Al3 Cu5 (space group P2/m) | SevenNet-0 (machine-learned potential) | bulk elastic modulus 133 GPa
Cd2 S3 Zn1 (space group P3m1) | GGA-PBE | bulk elastic modulus 58 GPa
Ge2 Ru6 Si1 (space group P-6) | PET-OMat-S (machine-learned potential) | bulk elastic modulus 214 GPa
Ag1 Al3 Cu2 (space group P4/mmm) | PET-OMat-S (machine-learned potential) | bulk elastic modulus 101 GPa
C4 Si3 Sn1 (space group P-43m) | r²SCAN | bulk elastic modulus 201 GPa
face-centered cubic Ir | MACE-MPA-0 (machine-learned potential) | bulk elastic modulus 447 GPa [experimental value: bulk modulus = 355 GPa (fcc, 300 K)]
Au1 Li3 (space group Pm-3m) | revPBE | bulk elastic modulus 36 GPa
As1 In5 P4 (space group R3m) | PET-MAD-S 1.6 (machine-learned potential) | bulk elastic modulus 63 GPa
Al2 In4 N3 P3 (space group Cm) | PET-OMat-S (machine-learned potential) | bulk elastic modulus 91 GPa
Mg1 O2 Zn1 (space group Pmm2) | GGA-PBE | bulk elastic modulus 117 GPa
rock-salt ZrN (space group Fm-3m) | GGA-PBE | bulk elastic modulus 252 GPa [experimental value: bulk modulus = 216 GPa (single crystal, from measured single-crystal elastic constants)]
K4 O6 Sb1 Ta1 (space group P3) | GGA-PBE | bulk elastic modulus 37 GPa